crystal & symmetry & system & functional & remark & result & experimental value \\
\hline
D024 ZrPd3 & P63/mmc & - & OFR2 & - & formation enthalpy -0.85 eV atom⁻¹ & formation enthalpy = -338 kJ/mol \\
cubic silver tungstate & - & - & HSE06 & - & calculated band gap E$_g$ 3.36 eV & band gap = 3.21 eV (powder, diffuse reflectance) \\
LuAg$_2$ & No. 139 & - & RPBE & - & lattice constant a 3.724 Å; lattice parameter c 9.308 Å & a = 3.628, c = 9.113 Å (MoSi2 type) \\
tetragonal lanthanum dicarbide & No. 139 & - & AM05 & - & mean atomic volume 16.5 Å³ per atom & volume = 16.95 Å³/atom (diffraction) \\
FeB-type MnB & Pnma & - & r2SCAN & - & E$_{coh}$ 5.16 eV atom⁻¹ & - \\
La$_5$Si$_3$ & No. 140 & - & BEEF-vdW, with its ensemble's spread & - & formation enthalpy -0.59 eV atom⁻¹ & - \\
YbTe & Fm-3m & - & LAK & - & orientation-averaged shear modulus G 29.8 GPa; tensile modulus (isotropic) 71.6 GPa; isotropic Poisson's ratio 0.202; C$_{11}$ 99.2 GPa; C$_{12}$ 10.5 GPa; C$_{13}$ 10.5 GPa & - \\
Ba2GdInSe5 & Cmc21 & - & r2SCANh & - & calculated minimum direct energy gap 2.17 eV & band gap = 2.24 eV (diffuse reflectance) \\
silver iodate & No. 29 & - & revTPSS & it relaxed far from the starting structure & mean atomic volume 15.7 Å³ per atom & volume = 15.94 Å³/atom (diffraction) \\
BaV$_2$O$_6$·H$_2$O & No. 19 & - & vdW-DF-cx & - & C$_{33}$ 34.1 GPa; C$_{44}$ 15.4 GPa; C$_{66}$ 26.3 GPa & - \\
Cu2CoSnS4 & I-42m & - & LDA & - & formation enthalpy -0.36 eV atom⁻¹ & - \\
Yb$_2$Ni$_{12}$P$_7$ & No. 174 & - & HSE06 & - & local spin moment on Ni 0.28 Bohr magnetons & - \\
lanthanum tetraboride & No. 127 & - & revPBE & - & lattice constant a 7.343 Å; lattice parameter c 4.202 Å & a = 7.3, c = 4.17 Å (ThB4 type) \\
ThRh3 & Pm-3m & - & rVV10 & - & net spin moment 0.00 μB per atom & - \\
rocksalt lithium hydride & - & - & MS2 & - & longitudinal elastic wave velocity 10.9 km/s; shear wave velocity 7.48 km/s; T$_{Debye}$ 1221 K & longitudinal speed of sound = 10.15 km/s (polycrystal, 298 K, 7Li isotope, Voigt average of single-crystal constants, ultrasound), transverse speed of sound = 6.83 km/s (polycrystal, 298 K, 7Li isotope, Voigt average of single-crystal constants, ultrasound), Debye temperature = 1135 K (from elastic constants, from ultrasonic elastic constants) \\
Co2Si & Pnma & - & HSE06+D3 & in its own antiferromagnetic order & net spin moment 0.00 μB per atom & - \\
cesium lithium sulfate & No. 62 & - & rev-vdW-DF2 & - & formation enthalpy -2.00 eV atom⁻¹ & - \\
cubic perovskite potassium zinc fluoride & - & - & LAK & - & C$_{33}$ 152 GPa; C$_{44}$ 35.5 GPa; C$_{66}$ 35.5 GPa & C44 = 38.1 GPa \\
Nowotny chimney-ladder Mn$_{15}$Si$_{26}$ & - & - & r2SCANh & - & mean atomic volume 12.0 Å³ per atom & volume = 12.18 Å³/atom (diffraction) \\
gallium antimonide & - & - & r2SCAN+rVV10, corrected for spin-orbit coupling & - & formation enthalpy -0.20 eV atom⁻¹ & formation enthalpy = -42 kJ/mol (298 K, thermochemical tables) \\
Ba2YbTaO6 & Fm-3m & - & PBE+D3 & - & calculated band gap E$_g$ 0.00 eV & - \\
cubic cesium lead chloride & - & - & PBE0 & - & calculated band gap E$_g$ 3.50 eV & - \\
Ca$_3$Al$_2$Si$_3$O$_{12}$ & No. 230 & - & HSE06+D3 & - & K$_0$ 177 GPa & bulk modulus = 169 GPa (garnet, 298 K, adiabatic) \\
kyawthuite (BiSbO4) & C2/c & - & r2SCAN0 & of the electrons alone, at long wavelengths & refr. index 2.09; birefringence δ 0.0961 & - \\
Sm$_4$GaSbS$_9$ & No. 41 & - & HSEsol & - & lattice constant a 13.542 Å; lattice constant b 13.873 Å; lattice parameter c 14.160 Å & a = 13.64, b = 13.983, c = 14.166 Å (293 K, diffraction, on the paper's own axes) \\
marcasite ruthenium diphosphide & - & r²SCAN-relaxed geometry & G₀W₀@r2SCAN, plus r2SCAN's shift by spin-orbit coupling & - & calculated band gap E$_g$ 0.96 eV & optical gap = 0.8 eV (300 K, direct) \\
Ga$_2$SnGeS$_6$ & No. 43 & geometry: r2SCAN-rVV10 & HLE17 & - & calculated minimum direct energy gap 1.56 eV & - \\
B2 ScPt & - & - & MS2 & - & formation enthalpy -1.20 eV atom⁻¹ & formation enthalpy = -209.6 kJ/mol \\
double perovskite AgTlCs$_{2}$Br$_{6}$ & - & - & r2SCAN & - & E$_{coh}$ 2.65 eV atom⁻¹ & - \\
jamesonite Pb$_4$FeSb$_6$S$_{14}$ & - & - & optB86b-vdW & - & calculated minimum direct energy gap 0.34 eV & - \\
cubic perovskite potassium manganese fluoride & No. 221 & - & PBE+U & - & K$_0$ 58 GPa & bulk modulus = 64 GPa (cubic perovskite, 298 K, Murnaghan equation of state fit, X-ray diffraction under pressure) \\
β-Ag$_8$SnSe$_6$ & - & - & optB88-vdW & it relaxed far from the starting structure & mean atomic volume 23.5 Å³ per atom & volume = 22.80 Å³/atom (diffraction) \\